Simulation summary

At the DFT (PBE) level, HfTiSi2O8 (I-4m2) shows a lattice constant a of 6.513 Å and a lattice constant c of 5.963 Å.
According to PBE+D3, the (010) surface of Ag2O3 (Fdd2) (6.5 Å film) (remark: doubtful: it includes the strain energy of another functional's geometry) has a surface energy of 1.29 J/m².
According to HSE06@PBE, a free-standing 2D crystal of Al<sub>8</sub>Te<sub>4</sub>Se<sub>3</sub>S (remark: doubtful) has an ionization energy of 5.63 eV.
At the DFT (PBEsol) level, the Cd<sub>Pd</sub> defect (4-fold site) in orthorhombic dipalladium silicide (Pnma) (1 out of 16) shows a density of states within about 0.4 eV of the Fermi level of 0.231 states/eV per atom.
At the DFT (PBE) level, the Si<sub>Ga</sub> defect (site 2 of 2) in orthorhombic ordered Ga<sub>0.75</sub>Al<sub>0.25</sub>P (Pmm2) (1 out of 12) shows a theoretical widest gap near the Fermi level of 1.534 eV and a theoretical gap between filled and empty levels of 0.000 eV.
In experiments on ZnS (cubic, F-43m), the electron affinity is 3.9 eV (298 K). At the PBE0@PBE level, wurtzite zinc(II) sulfide(10-10) (13.3 Å slab) shows an electron affinity of 3.17 eV.
At the HSE06@PBE level, monoclinic InAl<sub>4</sub>BN<sub>6</sub> (Cm) shows a theoretical band gap of 3.78 eV.
According to rev-vdW-DF2, the Bi<sub>Pt</sub> defect in trigonal NbPt<sub>2</sub>Se<sub>6</sub> (P-3m1) (dopant: Bi, 25%) has a lattice constant a of 3.703 Å, a mean distance from the doped site to its 6 nearest neighbours of 2.866 Å and a change in volume per atom of 3.841 %.
At the PBE+D3(BJ) level, tetragonal CsPbICl<sub>2</sub> (P4/mmm) shows a volume of 40.7 Å³ per atom.
According to RPBE, monoclinic SnHfSiO<sub>6</sub> (P2) has a formation energy of -2.29 eV per atom.
According to HSE06 hybrid DFT, rhombohedral ordered PbS<sub>0.5</sub>Se<sub>0.5</sub>(11-20) (R-3m) (8.6 Å slab) has an ionization energy of 5.15 eV.
At the DFT-LDA level, orthorhombic ordered Ga<sub>0.4</sub>Al<sub>0.6</sub>(010) (Immm) (10.3 Å slab) shows a density of states within about 0.2 eV of the Fermi level of 0.452 states/eV per atom.
According to HSE03, orthorhombic ordered Ge<sub>0.5</sub>Si<sub>0.5</sub>O<sub>2</sub>(010) (Cmmm) (6.1 Å slab) has an electron affinity of 4.97 eV.
Experiment gives HfO2 (phase not stated) an electron affinity of 2.5 eV. At the r2SCAN meta-GGA level, tetragonal hafnium dioxide(100) (P4<sub>2</sub>/nmc) (8.9 Å slab) shows an electron affinity of 1.55 eV.
At the r2SCAN meta-GGA level, the Ge<sub>P</sub> defect (4-fold site) in gamma-phosphorus(V) nitride (1 out of 12) (remark: doubtful) shows a substitution energy of 3.87 eV.
At the HSE06 hybrid DFT level, a free-standing 2D crystal of ordered Sc<sub>2</sub>S<sub>1.5</sub>Se<sub>1.5</sub> shows an ionization energy of 7.08 eV.
According to DFT (PBEsol), the neutral Pt<sub>i</sub> defect in rhombohedral PtTe (R-3m) (Te-rich limit, 28-atom supercell) has a formation energy of 1.18 eV.
Experimentally, ZrO2 (phase not stated) has an electron affinity of 2.07 eV. At the DFT (PBEsol) level, the (001) surface of monoclinic ZrO2 (P21/c) (5.2 Å film) shows an electron affinity of 3.16 eV.
At the vdW-DF-C09 level, the Cl<sub>S</sub> defect (site 2 of 3) in monoclinic Ti<sub>5</sub>S<sub>8</sub> (C2/m) (1 out of 16) shows a density of states within about 0.4 eV of the Fermi level of 0.559 states/eV per atom.
According to HSE06@PBE, monoclinic Y<sub>6</sub>InAlN<sub>8</sub> (C2/m) has a theoretical widest gap near the Fermi level of 1.797 eV and a theoretical gap between filled and empty levels of 1.797 eV.
When MgZnO2 (alloy, P63mc) is measured, the band gap is 4.5 eV (film). At the PBE0@PBE level, the (110) surface of MgZnO2 (P4/mmm) (8.6 Å film) shows a theoretical smallest direct gap of 4.743 eV.
According to DFT (PBE), trigonal Cd<sub>2</sub>ZnTe<sub>3</sub>(11-20) (P3m1) (4.6 Å slab) has an electron affinity of 3.41 eV.
At the PBE+D3(BJ) level, cubic ordered GaAs<sub>0.25</sub>P<sub>0.75</sub> (P-43m) shows a formation energy of -0.36 eV per atom.
At the DFT (PBEsol) level, W substituting for Hf (site 1 of 2) in Hf3TiN4 (Cmmm) (16.7% W) shows a density of states within about 0.4 eV of the Fermi level of 0.344 states/eV per atom.